First-principles data

Ca3Mg3In2Ga [P-62m]
functional: DFT (LDA)
formation energy from the elements: -0.43 eV atom⁻¹

SrLa2SnO6 [R-3]
functional: DFT-PBEsol
formation energy from the elements: -2.84 eV atom⁻¹

Ag5Al4 [P-1], +1.5% uniaxial strain along [001]
functional: EAM (force field)
strain energy Es: 1.058 meV per atom
uniaxial normal stress (compression negative): 1.299 GPa

KMgBiI6 [P312], ε_biax = +0.5% in the (0001) plane
functional: DFT-PBEsol
strain energy Es: 0.157 meV per atom
avg. in-plane stress (+ = tension): 0.123 GPa

SbGaCl6 [C2]
functional: DFT-PBEsol
remark: doubtful: it includes the strain energy of another functional's geometry
formation energy from the elements: -1.05 eV atom⁻¹

SnSi3O8 [C2], ε_biax = +4.5% in the (001) plane
functional: DFT-PBEsol
avg. in-plane stress (+ = tension): 1.426 GPa

CS14 [R-3m], under 2 GPa pressure
functional: DFT (LDA)
theoretical energy band gap: 2.23 eV

Cu2CdTiTe4 [I-42m]
functional: DFT-PBEsol
directional harmonic mean hole mass ⟨1/mh*⟩⁻¹: 0.421 mₑ

C6H12O2 [P-1]
functional: PET-OMAD-S+D3(BJ) (machine-learned potential)
cell volume per atom: 8.1 A^3/atom
experiment: volume = 8.85 Å³/atom (150 K, diffraction)

Zr4Rh4SbAs3 [P-43m], -2.25% strain along the [001] axis, no transverse cell relaxation
functional: DFT-HSE06
average nearest-neighbour interatomic distance: 2.612 Å
shortest center-to-vertex distance in the Sb coordination polyhedron: 2.657 Å
maximum distance from Sb to its first-shell neighbors: 2.657 Å

Zr3Pt4Sb4 [I-42m]
functional: DFT-r2SCAN
cell volume per atom: 23.2 A^3/atom

Cd3MgS2Te2 [Pmm2], ε_biax = -1.6% in the (100) plane
functional: DD-RSH-CAM
theoretical Eg (direct): 1.822 eV